First-principles data

| Compound | Symmetry | Case | Functional | Result | observed |
|---|---|---|---|---|---|
| half-Heusler FeTiTe | - | - | r2SCAN+rVV10 | volumetric mass density 7.77 g/cm³; ΔE vs. competing phases 129 meV per atom; cohesion energy 4.55 eV atom⁻¹ | - |
| triclinic La2W2O9 | - | - | Boltzmann equation in r2SCAN | relative coherence contribution to the lattice thermal conductivity at room temperature (BTE, r2SCAN) 25.81 %; κph anisotropy ratio (max/min, 300 K, r2SCAN-BTE) 1.66; smallest principal value of the lattice thermal conductivity tensor at room temperature from the Boltzmann transport equation with r²SCAN 1.34 W/(m K); mode-averaged phonon linewidth normalized by frequency at room temperature with the r2SCAN meta-GGA 3.0 %; r2SCAN BTE lattice thermal conductivity at room temperature, averaged over x, y and z 1.80 W/(m K) | - |
| SrBe2N2 | I4/mcm | - | HSE | calculated minimum direct energy gap 3.18 eV; calculated band gap including spin-orbit coupling 3.06 eV | - |
| lanthanum chromium borate | R32 | temperature: 300, mass of: La, mass: 45.0 | Boltzmann equation in the hybrid HSE06, with La's mass set to 45 | average fractional linewidth Γ/ω at room temperature from the HSE06 phonon BTE with a fictitious mass for one atomic species 0.90 %; κC/(κP + κC) at room temperature (phonon BTE, HSE06, mass substitution on one element) 4.00 %; proportion of heat-carrying phonon scattering due to 4-phonon interactions at room temperature (Peierls-Boltzmann equation, HSE06 hybrid functional, one element assigned a different mass) 14.0 %; 50% heat accumulation mean free path Λ50 at room temperature from the Boltzmann transport equation (HSE06, mass substitution on one element) 35.6 nm | - |
| DyIrGe | Pnma | - | PBEsol with the coupling to phonons | electronic heat capacity coefficient γel 3.23 mJ/(mol K²) | - |
| Ti2MoCu | P4/mmm | - | r²SCAN | volumetric mass density 7.00 g/cm³; ΔE vs. competing phases 7 meV per atom; N(EF) 0.92 per eV per atom | - |
| CaSnF4 | P4/mmm | - | strained cells' stresses (r2SCAN+rVV10) | longitudinal elastic modulus (AMSET input) 128 GPa | - |
| ordered MgTe0.5Se0.5 | R3m | - | r²SCAN | formation energy from the elements -1.2 eV atom⁻¹ | - |
| ScPt8P2 | C2/m | - | r²SCAN | rigidity modulus 48.5 GPa; modulus of elasticity in tension 134 GPa | - |
| strontium hexagallate | P63/mmc | - | G0W0 with the Bethe-Salpeter equation (from r2SCAN) | calculated Eg^opt (G0W0+BSE) 4.60 eV; G0W0-BSE energy of the first direct exciton 4.60 eV; binding energy Eb of the lowest singlet exciton (G₀W₀ bands) 0.225 eV | - |
| Sc2OsZn | Fm-3m | - | r2SCAN+rVV10 | formation energy from the elements -0.5 eV atom⁻¹ | - |
| Ta6SiC3 | P21/m | - | r²SCAN | formation energy from the elements -0.5 eV atom⁻¹ | - |
| ilmenite-type manganese metagermanate | - | - | r2SCAN+U | net magnetization 0.0 μB/atom | - |
| 8H-Ba2CrTaO6 | - | - | r2SCAN+U | calculated minimum direct energy gap 2.76 eV | - |
| vanadium monoxide | Pmmn | - | r²SCAN | frequency of the lowest-lying optical mode 190 1/cm | - |
| LiPu4Ir3 | Im-3m | - | r²SCAN | volumetric mass density 15.66 g/cm³; ΔE vs. competing phases 110 meV per atom; cohesion energy 4.97 eV atom⁻¹; N(EF) 0.46 per eV per atom | - |
| ordered CuTe0.25S0.75 | Pmn21 | (010) facet | r²SCAN | specific surface energy 0.4 J/m2 | - |
| ZrSnO4 | P2/c | (11-1) facet | r²SCAN | ionization potential (IP) 7.2 eV | - |
| MnNiP | Pnma | - | r²SCAN | net magnetization 0.0 μB/atom | - |
| Ruddlesden-Popper Ca3Ti2O7 | - | - | GW (G0W0 from r2SCAN) | calculated VBM–CBM gap 4.5 eV | band gap 3.94 eV (single crystal, 300 K, optical absorption) |
| SmAg2Ge2 | I4/mmm | - | phonons alone in r2SCAN, at 300 K | electronic mean free path ℓ at room temperature calculated with r²SCAN 14.9 nm | - |
| CaDy4Zn5 | P4/mmm | - | r²SCAN | formation energy from the elements -0.4 eV atom⁻¹ | - |
| Mg2CdTe3 | Cc | - | HSEsol | V/N 33 Å³/atom | - |
| Ta5Al3B | P63/mcm | (0001) surface | r²SCAN | specific surface energy 2.9 J/m2 | - |
| InGa2AlO6 | Pna21 | - | r²SCAN | bulk modulus K 181 GPa | - |
| CuBe2GaS4 | I-42m | temperature: 300 | HSE | phonon thermal conductivity in the direction of highest conductivity at room temperature from HSE06 Boltzmann transport calculations 20.69 W/(m K); average isotopically pure lattice thermal conductivity at room temperature (BTE, HSE06) 19.94 W/(m K); 4ph share of the total scattering rate of heat-carrying phonons at room temperature (HSE06 phonon BTE) 10.8 %; phonon mean free path at 50% cumulative lattice thermal conductivity at room temperature (BTE, HSE06) 182.8 nm; 300 K lattice thermal conductivity (LTC) along a from the Peierls–Boltzmann equation using HSE06 20.69 W/(m K); κ_lat along the b axis at room temperature from the phonon Boltzmann equation in HSE06 20.69 W/(m K) | - |
| Zr3Fe4Si4 | Immm | - | r²SCAN | net magnetization 0.0 μB/atom | - |
| Ag4(SeO4)Te | P213 | - | r²SCAN | V/N 18 Å³/atom | - |
| Mn3Al5 | I4/mmm | - | r²SCAN | bulk modulus K 99 GPa | - |
| Sr3Cu4Ge4 | Immm | (011) facet | r²SCAN | vacuum work function 2.5 eV | - |
| K2MnSe2 | Ibam | - | r2SCAN+rVV10, at 300 K with vibrations | r2SCAN volume at room temperature including vibrational effects 29.94 Å³/atom | volume 30.44 Å³/atom (diffraction) |
| calcium bismuth tantalate | Cmc21 | - | r²SCAN | volumetric mass density 8.55 g/cm³; ΔE vs. competing phases -25 meV per atom; cohesion energy 6.04 eV atom⁻¹ | - |